Calculated properties

In the lab, unstrained HfO2 (P21/c) shows a highest zone-centre phonon of 773 cm⁻¹ (Raman scattering). GGA-PBEsol gives rutile hafnium(IV) oxide (P42/mnm) (uniaxial strain ε = +1% along [110]) (remark: without LO-TO splitting) a highest Γ-point phonon frequency of 790 cm-1.

r²SCAN gives cubic CaPb3 (Pm-3m) (remark: without LO-TO splitting) a highest Γ-point phonon frequency of 151 cm-1.